Simulation summary

At the r2SCAN meta-GGA level, NaAgFe<sub>2</sub>S<sub>4</sub> in P2<sub>1</sub> shows a volume of 21.9 Å³ per atom.
According to r2SCAN+rVV10, Y<sub>2</sub>NiSnSe<sub>6</sub> in Pmc2<sub>1</sub> has a volume of 25.6 Å³ per atom.
According to r2SCAN meta-GGA, InTaO<sub>2</sub> in Pm has a volume of 17.3 Å³ per atom.
At the r2SCAN meta-GGA level, CuGeC in P-3m1 shows a volume of 13.4 Å³ per atom.
According to r2SCAN+rVV10, Au<sub>2</sub>CSe in Amm2 has a volume of 20.9 Å³ per atom.
According to r2SCAN+U, CuMgNi2O4 in I4/mcm has a volume of 9.3 Å³ per atom.
According to r2SCAN meta-GGA, CuIr<sub>2</sub>O<sub>5</sub> in P2/m has a volume of 10.9 Å³ per atom.
At the r2SCAN+rVV10 level, Ir2OS3 in P2/m shows a volume of 15.2 Å³ per atom.
At the r2SCAN meta-GGA level, LuNiO3 in Cmc21 shows a volume of 11.5 Å³ per atom. Experimentally, LuNiO3 (P21/c) has a volume of 10.31 Å³/atom (diffraction).
According to r2SCAN+rVV10, Ru<sub>2</sub>InSb<sub>5</sub> in P4/mmm has a volume of 23.9 Å³ per atom.
According to r2SCAN meta-GGA, Os<sub>2</sub>Sb in P2<sub>1</sub>/m (without spin polarization) has a volume of 21.4 Å³ per atom.
According to r2SCAN meta-GGA, ScWCu<sub>2</sub>C in P4/nmm has a volume of 12.8 Å³ per atom.